Computed values

| crystal | space group | functional | volume per atom [Å3/atom] | experiment |
|---|---|---|---|---|
| La5TcSn2 | Ibam | r2SCAN+rVV10 | 31.1 | - |
| AsCuTe | Pnma, No. 62 | DFT-r2SCAN | 24.7 | - |
| MoN32Zr31 | Pm-3m, No. 221 | DFT-r2SCAN | 12.0 | - |
| FeNiO5P | Pnma, No. 62 | r2SCAN+U+rVV10 | 10.7 | volume = 10.75 Å³/atom (diffraction) |
| Ag3Cu7 | P4/mmm, No. 123 | DFT-r2SCAN | 13.2 | - |
| CuNaS3Ti | Pnma, No. 62 | DFT-r2SCAN | 18.4 | - |
| CuGaO8S2 | C2/m, No. 12 | DFT-HSE06 | 13.6 | - |
| TiSiO4 (titanium orthosilicate) | F-43m, No. 216 | DFT-HSE06 | 20.3 | - |
| KCd11(CN2)12 | C2/m | B3LYP | 14.1 | - |
| ordered Sr0.5Ca0.5O | I4_1/amd, No. 141 | DFT-r2SCAN | 15.5 | - |
| Cs3O3Pr | C2/m, No. 12 | r2SCAN0 | 28.4 | - |
| MgS | F-43m | DFT-r2SCAN | 22.7 | MgS (Fm-3m): volume = 17.61 Å³/atom (diffraction) |
| EuNi4As2 | P42/mnm | r2SCAN+rVV10 | 14.1 | - |
| ordered Ge0.5Si0.5S2 | I-4, No. 82 | DFT-r2SCAN | 23.3 | - |
| HoNi2Th | Amm2, No. 38 | DFT-r2SCAN | 20.3 | - |
| Mn16PdCr7O32 | P1 | DFT-HSE06 | 10.9 | - |
| Tb3Ni6Ge2 | Im-3m | DFT-r2SCAN | 15.5 | - |
| Ag40Au15Pt | P1, No. 1 | DFT-r2SCAN | 17.3 | - |
| LaP3O9 (lanthanum polyphosphate) | C222_1, No. 20 | DFT-r2SCAN | 14.0 | volume = 13.90 Å³/atom (diffraction) |
| MnP-type iridium monosilicide | Pnma, No. 62 | DFT-r2SCAN | 14.1 | volume = 13.99 Å³/atom (diffraction) |
| Hf2N4Ta | Fd-3m, No. 227 | DFT-r2SCAN | 12.7 | - |
| Sr3Nb2O8 | R-3m | DFT-HSE06 | 15.8 | - |
| Ta2Al | I4/mcm | DFT-r2SCAN | 17.1 | - |
| GdRu2Ta | P4/mmm, No. 123 | DFT-r2SCAN | 17.8 | - |